Compound, Symmetry, Case, experiment, Theory, Remark, Result
wurtzite aluminium nitride, "P63mc, hexagonal", "C_{N}, 1 in 18", -, GGA-PBE, -, lattice constant a 3.156 Å; lattice constant c 5.013 Å; mean distance from the doped site to its 4 nearest neighbours 1.970 Å; change in volume per atom 0.969 %
WRuO4, P-421m, "N substituting for O (next to 2 Ru and 1 W), 1 in 16", -, DFT-LDA, doubtful: it includes the strain energy of another functional's geometry, substitution energy 1.7 eV
Sn3SSe5, -, ultrathin sheet, -, r²SCAN+SOC, doubtful, electron affinity 5.3 eV
trigonal YSc2N3, "P-3m1, trigonal", "V_{Sc}^{×}, 24-atom cell, from the pure elements", -, PET-OMat-S (machine-learned potential), -, formation energy 9.3 eV
hexagonal lithium niobite (11-20), "P63/mmc, hexagonal", 4.3 Å film, -, r²SCAN, -, electron affinity 2.8 eV
tetragonal Cs2PtClF5, "I4mm, tetragonal", -, -, GGA-PBEsol, -, calculated band gap 2.4 eV
1T-tantalum(IV) selenide, -, "ultrathin sheet, 2 layers", "bulk TaSe2 (phase not stated): band gap 0 eV (a metal, no gap)", PBE+D3(BJ), -, calculated band gap 0.0 eV
hexagonal aluminium monoxycarbide, "P-6m2, hexagonal", -, -, DFT-LDA, -, calculated band gap 1.8 eV
SnPt2S2Te3Se, -, sheet, -, r²SCAN, -, calculated band gap 1.4 eV
orthorhombic Ga2AlSbAs2 (100), "Imm2, orthorhombic", 4.1 Å film, -, revTPSS, doubtful: it includes the strain energy of another functional's geometry, surface energy 0.5 J/m2
orthorhombic Zr2W3Ti3Si8, "Pmm2, orthorhombic", -, -, GGA-PBE, -, lattice constant a 3.135 Å; lattice constant b 8.073 Å; lattice constant c 9.995 Å; density 7.236 g/cm³; mean distance to the nearest neighbour 2.625 Å; mean distance from Zr to its 12 nearest neighbours 2.934 Å
trigonal Ta2NbV3N6, "P31m, trigonal", -, -, vdW-DF-cx, -, density of states within about 0.4 eV of the Fermi level 0.532 states/eV per atom
BiSbSeTe2, -, sheet, -, PBE0@PBE, -, calculated widest gap near the Fermi level 1.673 eV; calculated gap between filled and empty levels 1.673 eV
rock-salt HfN, Fm-3m, "(001) surface, 11.3 Å film", -, SevenNet-0 (machine-learned potential), -, surface energy 1.1 J/m2
WMoRu6, P-6m2, "neutral Ru vacancy (site 2 of 2), 24-atom cell", -, GGA-PBE, -, mean outward shift of the defect site's first shell of neighbours -0.013 Å; largest shift of a host atom 0.051 Å
tetragonal FeCoNi, "I4mm, tetragonal", -, "FeCoNi (alloy, Fm-3m): Poisson's ratio 0.34 (isotropic average from single-crystal sound velocities)", MEAM (force field), -, elastic constant C44 84.81 GPa; Poisson's ratio (Hill average) 0.338; longitudinal speed of sound in a polycrystal 5.821 km/s; transverse speed of sound in a polycrystal 2.880 km/s; elastic Debye temperature 428.4 K